{"compound": "TaNbW2Se6S2", "space_group": "Pm, #6", "method": "r2SCAN+D3(BJ)", "computed bandgap energy [eV]": 0.00}
{"compound": "MgSiO3", "space_group": "C2/m", "method": "SevenNet-0 (machine-learned potential)", "remark": "without LO-TO splitting", "highest optical phonon frequency at Γ [cm⁻¹]": 1007, "lab value": "MgSiO3 (R-3): highest zone-centre phonon 802 cm⁻¹ (powder, 293 K, Raman spectroscopy)"}
{"compound": "LaPd2P2", "space_group": "Fmmm, #69", "method": "vdW-DF-cx", "mean density of states in a window of roughly ±0.4 eV centred on EF [states/eV per atom]": 0.316}
{"compound": "YIn2GaO6", "space_group": "R3, #146", "system": "neutral In-site vacancy (site 1 of 2), supercell size: 40 atoms", "method": "DFT-PBE", "total magnetization of the cell [μB]": 3, "maximum site-projected spin moment [μB]": 0.458}
{"compound": "TaNbC2", "space_group": "R-3m", "method": "MACE-MPA-0 (machine-learned potential)", "volume per atom [Å³ per atom]": 11.3}
{"compound": "FePtNi6", "space_group": "Fm-3m, #225", "system": "neutral Ni-on-Pt antisite, supercell size: 32 atoms", "method": "DFT-r2SCAN", "mean density of states in a window of roughly ±0.4 eV centred on EF [states/eV per atom]": 0.846, "spin polarization ratio near the Fermi energy [%]": -63.94, "total magnetization of the cell [μB]": 31.94, "maximum site-projected spin moment [μB]": 3.288}
{"compound": "Cd10SeSTe8", "space_group": "Pm, #6", "method": "PET-OMAD-S (machine-learned potential)", "isotropic shear modulus μ (Hill approximation) [GPa]": 14.30, "Hill-averaged Young's modulus [GPa]": 38.55, "frequency of the highest optical mode at Γ in the computed cell [cm⁻¹]": 256.9, "E_mix (ref. Cd5STe4 and Cd5SeTe4, both Cm) [meV atom⁻¹]": -0.544, "Hill-averaged Poisson ratio": 0.347, "isotropic aggregate VP [km s⁻¹]": 3.262}
{"compound": "Sn2GePb", "space_group": "P3m1", "system": "(11-20) surface, 6.9 Å film", "method": "DFT-PBE", "surface energy [J m⁻²]": 0.23}
{"compound": "CuO", "space_group": "P42/mmc", "system": "neutral O vacancy, 32-atom cell, O-rich", "method": "DFT-PBEsol", "remark": "doubtful", "formation enthalpy [eV]": 2.15}
{"compound": "HfZrTiCN2", "space_group": "Amm2", "method": "DFT-PBE", "mass density [g/cm³]": 8.612, "average distance from each atom to its closest neighbor [Å]": 2.223, "unit cell dimension a [Å]": 4.505, "lattice parameter b [Å]": 4.504, "unit cell dimension c [Å]": 13.59, "mean Zr–neighbor distance (6 nearest neighbors) [Å]": 2.269}
{"compound": "Ni2Au(100) surface", "space_group": "C2/m, #12", "system": "6.5 Å thin film", "method": "DFT-PBE", "computed bandgap energy [eV]": 0.00}
{"compound": "YGa3Sc6N10", "space_group": "Pm, #6", "method": "AM05", "remark": "doubtful: it includes the strain energy of another functional's geometry", "formation energy from the elements [eV atom⁻¹]": -1.51}